MgCu2-type ScNi$_2$ / PBE / average volume per atom 13.8 Å³/atom [lab value: volume = 13.72 Å³/atom (diffraction)]
B3 H1 Li1 Na1 O8 Si1 (No. 14) / r²SCAN+rVV10 / average volume per atom 9.7 Å³/atom [lab value: volume = 9.90 Å³/atom (298 K, diffraction)]